formula, symmetry, case, observed, method, result
hexagonal MoIr3, P6_3/mmc, -, volume 14.29 Å³/atom (diffraction), rMS-RPBEl, volume 14 Å³/atom
1T-TaSe2, -, +2% strain applied along the [1-100] axis, -, rev-vdW-DF2, lowest optical phonon at the zone centre (negative if imaginary) 146.4 cm⁻¹